Computed values

formula	space group	case	experimental value	method	remark	result
S3 Se1 Sn2	No. 156	biaxially strained by -0.75% in the (0001) plane	-	HSE06@PBE	-	computed E_g (direct) 1.642 eV
Al2 C3 Zr5	No. 166	-	-	PET-OMAD-S (machine-learned potential)	-	elastic constant C44 83.53 GPa; VRH Poisson's ratio 0.225; longitudinal sound velocity v_l (polycrystalline) 6.465 km s⁻¹; transverse elastic wave velocity in the polycrystal 3.851 km s⁻¹; elastic Debye temperature θ_D 502.3 K
Ge1 O8 Si2 Zr1	No. 10	biaxially strained by +1% in the (100) plane	-	rigid-ion Morse (force field)	-	volume per atom 9.8 Å³/atom
Mo3 S8 W1	No. 25	biaxially strained by +1% in the (010) plane	-	MACE-MPA-0+D3(BJ) (machine-learned potential)	-	volume per atom 18.1 Å³/atom
B1 In2 O1 Ti4	No. 164	-	-	r²SCAN	-	ΔH_f -0.96 eV per atom
Nb1 O4 Ti1	No. 51	-2.25% uniaxial strain parallel to [010]	-	r²SCAN	doubtful: the average over energy may be far from the value at the Fermi level itself, and can even change the other way	density of electronic states g(E) within roughly 0.4 eV on either side of the Fermi level 0.604 states/eV per atom
Mo1 S3 Se5 W3	No. 8	biaxially strained by -1.6% in the (100) plane	-	GFN1-xTB (tight binding)	-	ΔE vs. the undeformed cell 6.026 meV/atom; mean in-plane stress σ_∥ (positive = tensile) -3.403 GPa
cubic perovskite cesium cadmium fluoride	-	-	-	GGA-PBE	-	computed E_g (direct) 4.201 eV
MgO	Fm-3m	+1.5% biaxial strain in the (111) plane	unstrained MgO (magnesia, Fm-3m): band gap = 7.8 eV	HSE06@PBE	-	computed energy band gap 6.16 eV
delafossite copper aluminum oxide	No. 166	-	hole mass = 0.9 m_e (delafossite 3R, single crystal, in the basal plane, 300 K, ARPES)	revPBE	doubtful	hole effective mass (harmonic mean over directions) 2.317 m_0
MoNbN2	P-6m2	-1.6% uniaxial strain along [0001]	-	GGA-PBE	-	average lateral strain 0.382 %
Hf1 O6 Pb2 Zr1	No. 225	-	-	GGA-PBE	-	volume per atom 14.6 Å³/atom